- Ta3S2 in No. 139: r2SCAN+rVV10 average volume per atom 17.3 A^3/atom [experiment: Ta3S2 (Aem2): volume = 18.05 Å³/atom (diffraction)]
- In2Al4P3Sb3 in No. 156, -1% biaxial strain in the (11-20) plane: MACE-MPA-0 (machine-learned potential) average volume per atom 26.3 A^3/atom